With WC, we obtain for a (001) slab of Pt2Mo-type Ni2V (15.0 Å thin film) a density of states within about 0.2 eV of the Fermi level of 1.085 states/eV per atom.

Calculations on Fe7Nb3Ta3 [R3m] with optB86b-vdW yield a density of states within about 0.4 eV of the Fermi level of 1.172 states/eV per atom, a spin polarisation near the Fermi level of -7.15 % and a largest spin moment on one atom of 1.221 μB.

Calculations on a (010) slab of Al3Ag [P2/c] (11.5 Å thin film) with DFT-PBE yield a work function of 4.20 eV.

With DFT-r2SCAN, we obtain for As substituting for Se in Pb3SSe2 [I4/mmm] (1 in 10) a substitution energy of 1.81 eV.

Calculations on Al2GaN3 [Cmc2_1] with DFT-HSE06 yield a computed band gap of 4.75 eV. In experiments on Al2GaN3 (alloy, P63mc), the band gap is 4.87 eV (film, optical transmittance and reflectance).

Calculations on the (001) surface of diamond-cubic Ge [Fd-3m] (4.3 Å film, hydrogen-capped) with DFT-HSE06 yield a computed smallest direct gap of 2.935 eV.

With DFT-PBE, we obtain for a neutral Ti vacancy defect in Ti2LaKO6 [Amm2] (30-atom cell, chemical potentials of the pure elements) a formation energy of 14.23 eV.

Calculations on a (11-20) film of BaSrO2 (about 8 Å thick ({110} on the underlying cubic axes), with Mg for the outermost Ba) with DFT-r2SCAN yield an electron affinity of 1.76 eV.

With DFT-PBEsol, we obtain for ordered Cd0.2Mg0.7Zn0.1Te [Pm] a mean electron effective mass of 0.14 electron masses.

Calculations on Mg3Pr [Fm-3m] with DFT-PBEsol (remark: not the ground state) yield a largest spin moment on one atom of 2.213 μB.

Calculations on a two-dimensional structure of InSe [R3m] (thickness 1 layer) with PBE+D3(BJ) yield an electron affinity of 4.33 eV. In experiments on InSe (layered, R3m), the electron affinity is 4.45 eV (few layers).

With rev-vdW-DF2, we obtain for Al on the Ge site in ordered Ge0.25Si0.75O2 [P2/m] (1/4 substitution) a computed widest gap near the Fermi level of 3.720 eV and a computed gap between filled and empty levels of 0.000 eV.

Calculations on a (010) slab of Pd5PtSi3 [Amm2] (22.2 Å thin film) with DFT-r2SCAN yield a density of states within about 0.2 eV of the Fermi level of 0.200 states/eV per atom.

With AM05, we obtain for Ga5Ba [P6/mmm] (remark: doubtful) a density of states within about 0.4 eV of the Fermi level of 0.451 states/eV per atom.

With DFT-PBEsol, we obtain for a (010) slab of Ti3CN2 [Immm] (6.3 Å thin film) a work function of 3.21 eV.

Calculations on a two-dimensional structure of Bi2Te3 [R-3m] (thickness 1 layer) with DFT (LDA) yield an electron affinity of 4.50 eV. As measured, Bi2Te3 (R-3m) has an electron affinity of 5.2 eV.

With PBE+D3(BJ), we obtain for As substituting for Se in WVS3Se [P3m1] (1 in 4) a substitution energy of 1.58 eV.

With DFT-r2SCAN, we obtain for a (100) slab of ordered Mg0.8Zn0.2O [C2/m] (8.6 Å thin film) a mean distance to the nearest neighbour of 1.957 Å, a distance between the film's outermost nuclei of 7.666 Å and a shortest distance between two atoms of 1.863 Å.

Calculations on SiTiN2 [R-3m] with DFT (LDA) yield a density of states within about 0.2 eV of the Fermi level of 0.149 states/eV per atom.

Calculations on a (010) slab of NbTaO5 [P2_1/m] (7.7 Å thin film) with DFT-PBEsol yield an electron affinity of 4.12 eV.

With RPBE, we obtain for Hf3SnO8 [C2/m] (remark: doubtful: it includes the strain energy of another functional's geometry) a formation energy of -2.80 eV per atom.

Calculations on a (110) slab of fcc Co (5.0 Å thin film) with DFT-r2SCAN yield a work function of 4.50 eV. In experiments on Co (fcc, Fm-3m), the work function is 5 eV.

Calculations on Si on the B site in calcite-type FeBO3 (25% Si doping) with DFT-PBEsol (remark: not the ground state; doubtful: two programs disagree under PBEsol) yield a density of states within about 0.4 eV of the Fermi level of 0.487 states/eV per atom and a spin polarisation near the Fermi level of -90.16 %.

Calculations on a two-dimensional structure of hexagonal graphite (C) (N = 4 layers) with rev-vdW-DF2 yield a mean distance to the nearest neighbour of 1.425 Å, a height between the outermost atoms of 10.03 Å and a mean spacing of the layers of 3.342 Å.